Computed values

formula, symmetry, system, functional, remark, result, lab value
monoclinic Bi₃SbSeTe₅, Pm, -, r2SCAN+D3(BJ), -, volume 33.5 Å³/atom, -
tetragonal Pd₆FeW, P4/mmm, "copper atom occupying an iron lattice site (Cu_Fe), 1 out of 4", MACE-MPA-0 (machine-learned potential), -, substitution energy -0.49 eV, -
rhombohedral ZnRh₂Ba, R3̄m, -, HISS+SOC, -, density of states within about 0.2 eV of the Fermi level 0.306 states/eV per atom; mean Fermi velocity 6.122 10⁵ m/s, -
MgAl2Se4, P-42m, "neutral Al-on-Mg antisite, 28-atom cell", DFT (r2SCAN), doubtful, net spin moment of the cell 0.352 μB; largest spin moment on one atom 0.023 μB, -
tetragonal Mo₈Ta, I4/mmm, -, DFT (r2SCAN), -, density of states within about 0.4 eV of the Fermi level 0.538 states/eV per atom, -
delta-titanium hydride(111), Fm3̄m, 7.6-Å-thick slab, DFT (PBEsol), "doubtful: the average over energy may be far from the value at the Fermi level itself, and can even change the other way", density of states within about 0.2 eV of the Fermi level 0.736 states/eV per atom, -
orthorhombic ZnBeS₂(010), Pmn2₁, 7.2-Å-thick slab, DFT (PBEsol), -, theoretical band gap 2.94 eV, -
tetragonal PtBaSi₃(100), I4mm, 11.0-Å-thick slab, DFT (PBEsol), -, theoretical band gap 0.00 eV, "bulk PtBaSi3 (I4mm): band gap = 0 eV (a metal, no gap)"
tetragonal ZnGa₂O₄ (zinc gallate), I4₁/amd, "chromium atom occupying a zinc lattice site (Cr_Zn), 1 out of 4", hybrid DFT (HSE06), doubtful: the cell's symmetry or starting geometry may have kept it from a lower structure, theoretical widest gap near the Fermi level 1.570 eV; theoretical gap between filled and empty levels 1.570 eV, -
orthorhombic Pd₃Ag₂, Fmmm, -, DFT (r2SCAN), -, lattice constant a 3.949 Å; lattice constant b 3.953 Å; lattice constant c 20.28 Å; density 11.22 g/cm³; mean distance to the nearest neighbour 2.787 Å; mean distance from Pd to its 12 nearest neighbours 2.813 Å, -
InGa5Se5S, Cm, -, r2SCAN-L, -, hole mass (harmonic mean over directions) 0.324 m_e, -
trigonal ZnCd₅S₂Se₄(101̄0), P31m, 18.9-Å-thick slab, DFT (r2SCAN), -, ionization energy 6.02 eV, -
InAl5P3Sb3, P3m1, -, HISS, -, theoretical widest gap near the Fermi level 0.590 eV; theoretical gap between filled and empty levels 0.590 eV, -
rhombohedral RhSrBaGe, R3m, -, DFT (r2SCAN), -, density of states within about 0.2 eV of the Fermi level 1.000 states/eV per atom, -
orthorhombic AlNi₆Ti₅, Immm, -, MACE-MPA-0 (machine-learned potential), -, bulk modulus 146 GPa, -
AgTlO2, R-3m, "(11-20) surface, 5.1 Å film", r2SCAN+D4, -, electron affinity 4.81 eV, -